Computed values

Crystal  Space group  Case  Functional  Remark  Computed largest E_g near the Fermi energy [eV]  expt.
GaInN₂  No. 122  Cd substitutional on Ga, 1 in 8  PBEsol  doubtful: a missing or small moment may come from starting with too little spin, or none  0.289  In0.5Ga0.5N (alloy, wurtzite, P63mc): band gap = 1.75 eV (film, 295 K, optical absorption)